First-principles data

According to PET-OMat-S (machine-learned potential), monoclinic IrPtNi2Si4 (iridium platinum nickel silicide) [Pm] has a lowest optical phonon frequency at Γ (imaginary shown as negative) of 89.75 cm⁻¹. At the r²SCAN+rVV10 level, rock-salt TaC [Fm-3m] shows a density of states N(E) averaged over approximately E_F ± 0.2 eV of 0.296 states/eV per atom, an average v_F of 10.26 10⁵ m/s, a modulus of rigidity (Hill average) of 232.0 GPa, a modulus of elasticity (Hill average) of 568.9 GPa, an elastic stiffness c11 of 759.3 GPa and an elastic stiffness c12 of 139.6 GPa. As measured, TaC (Fm-3m) has a shear modulus of 216 GPa (room-temperature experiment of Brown et al. 1966), a Young's modulus of 560 GPa, a C11 of 550 GPa (B1, single crystal, neutron data) and a C12 of 150 GPa (B1, single crystal, neutron data). At the PBEsol level, tetragonal indium bismuthide [P4/nmm] shows an atomic volume of 29 Å^3/atom. Experimentally, it has a volume of 29.88 Å³/atom (diffraction). According to AM05, tetragonal CaCo2Ge2 (calcium cobalt germanide) [I4/mmm] (on the lattice of CaPd2Ge2) has a density of states N(E) averaged over approximately E_F ± 0.2 eV of 0.710 states/eV per atom, a spin polarization near the Fermi level of 3.89 % and a max. atomic spin moment m_s of 0.545 μB.